orthorhombic NiPtCoMn [Imma], (001) biaxial strain, ε = -1% by PBEsol -> net magnetic moment 1.33 μB/atom
clinopyroxene TiNaSi2O6, +1.5% axial strain in the [100] direction by SCAN -> net magnetic moment 0.10 μB/atom
alpha-CrSr2O4 by PBEsol (remark: not the ground state) -> net magnetic moment 0.00 μB/atom
tetragonal Al2FeMn [P4/mmm], -0.5% axial strain in the [100] direction by PBE -> net magnetic moment 0.62 μB/atom; vs measured: unstrained Al2FeMn (alloy, Pm-3m): saturation moment per atom 0.4725 μB (5 K, vibrating sample magnetometry)
CrGeTe3, sheet, +2.4% biaxial strain in its plane by HSEsol -> net magnetic moment 0.60 μB/atom
orthorhombic Ni3Pd3FeMn [Amm2], (001) biaxial strain, ε = +3% by RPBE -> net magnetic moment 1.23 μB/atom
monoclinic RuVS4 [P21/c], P = 5 GPa by LDA -> net magnetic moment 0.48 μB/atom
LiBaPrTeO6 [F-43m] by r2SCAN (remark: doubtful) -> net magnetic moment 0.20 μB/atom
orthorhombic Ni2CoMn [Pmmm], under uniaxial strain of +1.5% in the [010] direction, other dimensions fixed by PBE -> net magnetic moment 1.55 μB/atom
orthorhombic VSnNaO4 [Pmc21] by r2SCAN -> net magnetic moment 0.00 μB/atom
Fe2Pt3Ni3 [P4mm], +1.5% biaxial strain in the (001) plane by PBEsol -> net magnetic moment 1.15 μB/atom
triclinic NiNaOF2 [P-1] by r2SCAN -> net magnetic moment 0.00 μB/atom
cubic InCu2Mn [Fm-3m] by LDA -> net magnetic moment 0.92 μB/atom; vs measured: saturation moment per atom 1 μB (moment per Mn)
orthorhombic VOS [Pmn21], with the lattice vectors of TaOS by vdW-DF -> net magnetic moment 0.33 μB/atom
CrTiNbN3 [P3m1] by PBEsol -> net magnetic moment 0.37 μB/atom
tetragonal Sn6PrLu [P4/mmm], (001) biaxial strain, ε = +1.6% by r2SCAN -> net magnetic moment 0.32 μB/atom
tetragonal Ru2CaSrO6 [I-42m] by PBE -> net magnetic moment 0.35 μB/atom
trigonal Gd2O2Se [P-3m1], +1.5% axial strain in the [0001] direction by PBEsol -> net magnetic moment 2.80 μB/atom
tetragonal MnPt [P4/mmm] by PBEsol -> net magnetic moment 0.00 μB/atom
hexagonal TiHfN2 [P-6m2] by r²SCAN+rVV10 -> net magnetic moment 0.17 μB/atom
orthorhombic Co2Fe2ZrY [Imm2] by PBEsol -> net magnetic moment 0.81 μB/atom
MoMnB8 [P2/m] by PBEsol -> net magnetic moment 0.06 μB/atom
PdPt2Ni [Pmmm], on the lattice of CoPt2Ni by optB88-vdW -> net magnetic moment 0.23 μB/atom
orthorhombic CoRuAs [Pnma] by PBE -> net magnetic moment 0.20 μB/atom